DFT results

Crystal	Symmetry	System	Method	Remark	Result	measured
Mo3B4	Immm	-	r2SCAN	-	lowest optical phonon at the zone centre (negative if imaginary) 84.76 cm⁻¹	-
NiAu₂Ag	Cm, monoclinic	-	PBEsol	-	density 15.17 g/cm³; mean distance to the nearest neighbour 2.704 Å; lattice constant a 9.221 Å; lattice constant b 5.507 Å; lattice constant c 6.580 Å; β of the conventional cell 132.8 °	-
CuCrO₂	Cmcm, orthorhombic	uniaxial strain ε = -3% along [100]	PET-OMat-S (machine-learned potential)	-	volume 11.3 Å³/atom	unstrained CuCrO2 (R-3m): volume 10.91 Å³/atom (diffraction)
TiMnGa	I4mm, tetragonal	-	HSE06	-	lowest optical phonon at the zone centre (negative if imaginary) 191.9 cm⁻¹	-
Ca₂Ir₂Ag	Immm, orthorhombic	-	MACE-MPA-0 (machine-learned potential)	-	volume 21.8 Å³/atom	-
Al2SiS	I-42d	+2% uniaxial strain along [100]	r2SCAN	without LO-TO splitting	top optical phonon 474 cm-1	-
TaNi2Si2	Fmmm	-	HSEsol	-	density of states within about 0.4 eV of the Fermi level 0.282 states/eV per atom; highest zone-centre vibration of the computed cell 568.8 cm⁻¹	-
PdPtNi₂GeSi	P4mm, tetragonal	-	r2SCAN	-	volume 13.1 Å³/atom	-